Simulation summary

BiMnO$_5$V (space group P-1) | r²SCAN+U | calculated least direct gap 2.18 eV; vs observed: band gap = 1.8 eV (powder, diffuse reflectance)
B$_2$Mg$_3$N$_4$ (space group Ibam) | DD-r²SCANH | excess of the least direct gap over the band gap by DD-r2SCANH 0.10 eV
YHCl2 (space group P63/mmc) | rev-vdW-DF2 | volume 19.5 Å³/atom
Eu$_5$Nb$_4$O$_{20}$Tc (space group C2/c) | r2SCAN meta-GGA (remark: the magnetic order is undecided) | net moment 1.07 μB/atom
CaMg2Ir4Ge2 (space group I4/mmm) | r2SCAN meta-GGA | calculated band gap 0.00 eV
NiMnIn2O6 (space group P21/c) | r²SCAN+U | bulk modulus 194 GPa
Mn$_2$VW (space group Fm-3m) | GGA-PBE | shear modulus 109 GPa | Young's modulus 287 GPa
CCo$_3$Ga$_2$Mn$_3$ (space group P4$_2$/mmc) | r2SCAN meta-GGA | net moment 1.41 μB/atom
Fe$_3$Nb$_4$ (space group P6/mmm) | r2SCAN meta-GGA | density 8.42 g/cm³ | energy above competing phases 20 meV/atom | cohesive energy 5.68 eV/atom | states at Fermi level 0.91 per eV per atom
silver chromium disulfide (space group R3m) | r2SCAN meta-GGA | energy of formation -0.73 eV/atom
Rb-struvite (RbMgPO$_4$·6H$_2$O) | r²SCAN+rVV10 | net moment 0.00 μB/atom
cesium magnesium fluoride (space group Pm-3m) | r2SCAN meta-GGA | density 4.84 g/cm³ | energy above competing phases 54 meV/atom | cohesive energy 4.45 eV/atom